Ta-W compound TaW [Cmmm, No. 65] by rSCAN => calculated band gap 0.00 eV
Sc2InGaN4 [Pmm2] by SCAN => electron band mass 0.42 m0
InP (indium phosphide) [R3̄m, No. 166] by DFT-PBEsol => calculated smallest valence-to-conduction band gap at the same k-point 0.632 eV; vs expt.: InP (F-43m): band gap = 1.42 eV
Si [Pm3̄m, No. 221] by MACE-MPA-0 (machine-learned potential) => mean atomic volume 16.0 Å3/atom; vs expt.: Si (Fd-3m): volume = 20.02 Å³/atom (diffraction)
InGaO₃ (indium gallium oxide) [R3c, No. 161], +3% (112̄0) biaxial strain, out-of-plane dimension fixed by DFT-PBEsol => calculated smallest valence-to-conduction band gap at the same k-point 0.996 eV; vs expt.: unstrained InGaO3 (β-Ga2O3 type, C2/m): band gap = 3.3 eV (approximate)
α-MoB, +1% equibiaxial strain in (100) by DFT-PBEsol => electronic DOS in a window of about ±0.2 eV centered on the Fermi energy 0.338 states/eV per atom, elastic strain energy 3.966 meV per atom, ⟨σ∥⟩ (tension positive) 6.267 GPa
defect chalcopyrite Ga₂CdSe₄, -1% equibiaxial strain in (001) by DFT-r2SCAN => ε⊥ (normal to the (001) plane) 1.195 %
SiSCl2 [C2/m] by DFT-r2SCAN => electronic DOS in a window of about ±0.2 eV centered on the Fermi energy 0.187 states/eV per atom
W₃MoSe₆Te₂, 2D sheet, in-plane uniaxial ε = +2%, ⊥ shortest lattice translation, other dimensions kept constant by HSE06@PBE => calculated smallest valence-to-conduction band gap at the same k-point 1.810 eV
Fe-Co-Sn compound FeCoSn₂ [P6/mmm, No. 191], +3.6% equibiaxial strain in (0001) by DFT-PBE => mean atomic volume 18.5 Å3/atom
Si₂GeSn [P3m1, No. 156], +2.4% (101̄0) biaxial strain, out-of-plane dimension fixed by PET-MAD-S 1.6 (machine-learned potential) => elastic strain energy 13.71 meV per atom, ⟨σ∥⟩ (tension positive) 3.540 GPa
Li₃NaH₈N₄ [C2, No. 5], pressurized to 3 GPa by DFT-HSE06 => calculated smallest valence-to-conduction band gap at the same k-point 4.776 eV
PbVPCl, 2D sheet by DFT-PBE => mean NN distance 2.481 Å, distance between the outermost atomic planes 5.737 Å, a 3.260 Å, mean distance d_avg of the 6 nearest atoms from the V site 2.410 Å
RuCo2NiSi8 [C2/m], at 9 GPa by DFT-PBEsol => mean atomic volume 12.7 Å3/atom
ZrSiC₂ [P6₃mc, No. 186], -3% (0001) biaxial strain, out-of-plane dimension fixed by revPBE => electron band mass 0.44 m0
RbNiCl3 [P63/mmc], -2% biaxial strain in the (0001) plane by DFT-PBEsol => a 6.738 Å, c-axis lattice parameter 5.851 Å, crystallographic density Dx 3.617 g/cm³, mean NN distance 2.564 Å, shortest Ni nearest-neighbour distance 2.362 Å, largest Ni–ligand distance in the first coordination shell 2.362 Å; vs expt.: unstrained RbNiCl3 (P63/mmc): a = 6.955, c = 5.906 Å (diffraction)
Ni-Au compound Ni₃Au [Imm2, No. 44], +1.5% (010) biaxial strain, out-of-plane dimension fixed by DFT-PBEsol => electronic DOS in a window of about ±0.2 eV centered on the Fermi energy 1.746 states/eV per atom, Fermi velocity averaged over the Fermi surface 1.697 10⁵ m/s, spin polarization near the Fermi level -76.67 %, largest single-site spin moment (m_max) 0.576 μ_B, elastic strain energy 7.775 meV per atom, ⟨σ∥⟩ (tension positive) 6.465 GPa
ZrGeO₄ [I4̄m2, No. 119] by PBEsol+U (remark: without LO-TO splitting) => ω_max(Γ) 718 cm^-1; vs expt.: ZrGeO4 (I41/a): highest zone-centre phonon = 802 cm⁻¹ (powder, Raman spectroscopy)
powellite (MoCaO₄) by DFT-PBE (remark: without LO-TO splitting) => ω_max(Γ) 858 cm^-1; vs expt.: highest zone-centre phonon = 880 cm⁻¹ (scheelite, powder, Raman)
TaNbN₂ (tantalum niobium nitride) [Pmm2, No. 25] by DFT-PBEsol => electronic DOS in a window of about ±0.2 eV centered on the Fermi energy 0.066 states/eV per atom, G_VRH 243.1 GPa, VRH-averaged elastic modulus E 592.6 GPa, polycrystalline Poisson's ratio ν (Hill average) 0.219, isotropic aggregate VP 7.576 km s⁻¹, transverse elastic wave velocity in the polycrystal 4.546 km s⁻¹
Mg2SnSiN4 [C2] by DFT (LDA) => calculated smallest valence-to-conduction band gap at the same k-point 2.455 eV
4H-SnSe2 [P63mc], -1.5% biaxial strain in the (0001) plane by PBEsol+D3 => calculated band gap 0.18 eV; vs expt.: unstrained SnSe2 (P-3m1): band gap = 1.02 eV
Sr₂CaTi₂O₇ (strontium calcium titanium oxide) [I4mm, No. 107], uniaxial strain ∥ [001]: +1.5%, transverse dimensions constant by DFT-PBE => electron band mass 0.61 m0
Cd₂SSe [P3m1, No. 156], +3% equibiaxial strain in (112̄0) by Stillinger-Weber (force field) => elastic strain energy 17.09 meV per atom, ⟨σ∥⟩ (tension positive) 3.381 GPa
HfSnS2Se2, sheet, +1.5% biaxial strain in its plane by DFT (LDA) => E_vac − EF 6.25 eV
Mn3ZnN [Pm-3m] by revPBE (remark: not the ground state) => calculated band gap 0.00 eV
Ba₂S₃ (barium sulfide) [I4₁md, No. 109], uniaxial strain ∥ [001]: +4.5%, transverse dimensions constant by DFT-PBEsol => lowest zone-center optical phonon frequency (negative if imaginary) 27.88 cm^-1, direction-averaged optical dielectric constant 5.468, long-wavelength index of refraction (isotropic average) 2.338
Au-In compound Au₂In [I4/mmm, No. 139] by PBEsol+D3(BJ) => mean atomic volume 18.0 Å3/atom
Sr2HfFeO6 [Fm-3m], -1.6% biaxial strain in the (001) plane by SevenNet-0 (machine-learned potential) => elastic strain energy -0.908 meV per atom, ⟨σ∥⟩ (tension positive) -0.071 GPa
Al₃GaN₂P₂ [Pm, No. 6] by DFT-PBE => mh* (harmonic average over directions) 0.437 m0, G_VRH 66.61 GPa, VRH-averaged elastic modulus E 168.5 GPa, polycrystalline Poisson's ratio ν (Hill average) 0.265, empirical-model Hv 10.06 GPa
B2 MgAg [Pm-3m], +1.5% biaxial strain in the (111) plane by DFT-PBEsol => mean atomic volume 18.1 Å3/atom; vs expt.: unstrained MgAg (Pm-3m): volume = 16.85 Å³/atom (diffraction)
SnBa₆SiO₁₀ [I4̄2m, No. 121] by MACE-MPA-0 (machine-learned potential) (remark: without LO-TO splitting) => ω_max(Γ) 819 cm^-1